DFT results

ZrMo2Al4 (I4/mmm)
functional: r2SCAN
compression modulus: 158 GPa

CrHf15O32 (Cm)
functional: r2SCAN
compression modulus: 245 GPa

Li4CoSbO6 (C2)
functional: r2SCAN+U
compression modulus: 118 GPa

TiNiSi-type MnCoSi
functional: r2SCAN
compression modulus: 168 GPa

Sc5Se4S (R-3m)
functional: r2SCAN
compression modulus: 91 GPa

La4BiS3 (I4/mmm)
functional: r2SCAN+rVV10
compression modulus: 74 GPa

KSr2Si4O10F (P21/c)
functional: r2SCAN
compression modulus: 59 GPa

SrIr2Si2 (I4/mmm)
functional: r2SCAN
compression modulus: 115 GPa

Ag2HgSnSe4 (Pmn21)
functional: r2SCAN+rVV10
compression modulus: 48 GPa

HfSe (P4/nmm)
functional: r2SCAN
compression modulus: 57 GPa

CaRh6Si3Sb (P-6m2)
functional: r2SCAN
compression modulus: 189 GPa

Fe3Ir13 (Amm2)
functional: r2SCAN
compression modulus: 321 GPa

Ti4VC5 (I4/mmm)
functional: r2SCAN
compression modulus: 274 GPa

Ni8GaAs2 (Immm)
functional: PBEsol
compression modulus: 196 GPa

Ca2Ir2Ga (Immm)
functional: r2SCAN+rVV10
compression modulus: 104 GPa

La3B2N3 (P2/m)
functional: r2SCAN
compression modulus: 110 GPa

Ga2ZrO5 (Cmcm)
functional: r2SCAN
compression modulus: 161 GPa

Hf2BeB3 (Pmm2)
functional: r2SCAN
compression modulus: 221 GPa

Ag2GaAlS4 (I-4)
functional: r2SCAN+rVV10
compression modulus: 72 GPa

molybdenum digermanide (P6222)
functional: PBEsol
compression modulus: 181 GPa

HfTa2N (P4/nmm)
functional: r2SCAN
compression modulus: 225 GPa

BiSb3Te3 (R3m)
functional: r2SCAN+rVV10
compression modulus: 34 GPa

Li2CdSb (Fm-3m)
functional: r2SCAN+rVV10
compression modulus: 41 GPa

Tl2Zn3F8 (C2/m)
functional: r2SCAN+rVV10
compression modulus: 47 GPa

β-indium(II) selenide
functional: r2SCAN+rVV10
compression modulus: 28 GPa
experiment: InSe (R3m): bulk modulus 34.6 GPa (the Reuss average, a lower bound, from the elastic constants)

half-Heusler MgNiBi (F-43m)
functional: r2SCAN
compression modulus: 78 GPa

MnZr15O32 (P1)
functional: r2SCAN
compression modulus: 218 GPa

AgVP2Se6 (P1)
functional: r2SCAN+U+rVV10
compression modulus: 31 GPa

Li4MgSb2 (R3m)
functional: r2SCAN+rVV10
compression modulus: 37 GPa

SrTm2O4 (Pnma)
functional: r2SCAN
compression modulus: 135 GPa

BiSc2O2 (I4/mmm)
functional: r2SCAN
compression modulus: 86 GPa

Pb2TeS (R-3m)
functional: r2SCAN
compression modulus: 49 GPa